{"formula": "Cd2Zn3S2Te3", "sg": "R3m", "case": "at 1 GPa", "xc": "DFT-HSE06", "volume [Å³/atom]": 27.0}
{"formula": "Ba2Mg2As2O", "sg": "I4/mmm", "xc": "DFT-r2SCAN", "volume [Å³/atom]": 23.6}
{"formula": "Sr2Ga3Ge", "sg": "Pmm2", "xc": "AM05", "volume [Å³/atom]": 24.7}
{"formula": "SrCuRuGe2", "sg": "I-4m2", "xc": "GAM", "volume [Å³/atom]": 19.6}
{"formula": "LiBiCl6", "sg": "P312", "xc": "vdW-DF3-opt1", "volume [Å³/atom]": 23.8}
{"formula": "Ba3In2O6", "sg": "I4/mmm", "xc": "PET-MAD-S 1.6 (machine-learned potential)", "volume [Å³/atom]": 17.4, "expt.": "volume 17.33 Å³/atom (diffraction)"}
{"formula": "AgGa2Ge", "sg": "P4/mmm", "xc": "DFT-HSE06", "volume [Å³/atom]": 18.4}
{"formula": "Fr2Cs3NaH6", "sg": "Cm", "xc": "DFT-PBEsol", "volume [Å³/atom]": 27.9}
{"formula": "YCoAl2", "sg": "Cmcm", "xc": "DFT-r2SCAN", "volume [Å³/atom]": 17.6}
{"formula": "Cs2NaAlBr6", "sg": "Fm-3m", "xc": "PET-OMat-S (machine-learned potential)", "volume [Å³/atom]": 34.0}
{"formula": "AcAgOSe", "sg": "P4/nmm", "case": "+1% biaxial strain in the (110) plane", "xc": "DFT-PBEsol", "volume [Å³/atom]": 20.6}
{"formula": "NbW2Mo9", "sg": "Immm", "case": "-1.5% biaxial strain in the (010) plane", "xc": "DFT-HSE06", "volume [Å³/atom]": 15.4}
{"formula": "Ag2TeI6", "sg": "P-31m", "xc": "vdW-DF3-opt1", "volume [Å³/atom]": 34.9}
{"formula": "Pd2AgSn2", "sg": "P-3m1", "xc": "DFT-PBEsol", "volume [Å³/atom]": 19.3}
{"formula": "BaMgPF", "sg": "P4/nmm", "xc": "MS-PBEl", "volume [Å³/atom]": 22.7}
{"formula": "ZnHgSe2", "sg": "Cmmm", "xc": "PET-MAD-S 1.6 (machine-learned potential)", "volume [Å³/atom]": 27.5}
{"formula": "L10 manganese aluminum", "case": "-1.6% biaxial strain in the (110) plane", "xc": "DFT-HSE06", "remark": "doubtful", "volume [Å³/atom]": 14.9}
{"formula": "Ag3AuTeSe", "sg": "R3", "xc": "DFT-PBEsol", "volume [Å³/atom]": 22.8}
{"formula": "Hf2In2N", "sg": "R-3m", "case": "at 12 GPa", "xc": "DFT-HSE06", "volume [Å³/atom]": 17.2}
{"formula": "Rb2CuAgZn2Se4", "sg": "C2/m", "xc": "DFT (LDA)", "volume [Å³/atom]": 24.8}
{"formula": "In5SnSb3Te", "sg": "P1", "xc": "MACE-MPA-0+D3(BJ) (machine-learned potential)", "volume [Å³/atom]": 35.1}
{"formula": "TiAuGa2", "sg": "P4/mmm", "xc": "DFT-HSE06", "volume [Å³/atom]": 15.9}
{"formula": "La3AlS", "sg": "Pm-3m", "xc": "SCAN", "volume [Å³/atom]": 32.8}
{"formula": "SnZnSe2", "sg": "R3m", "xc": "DFT (LDA)", "volume [Å³/atom]": 25.6}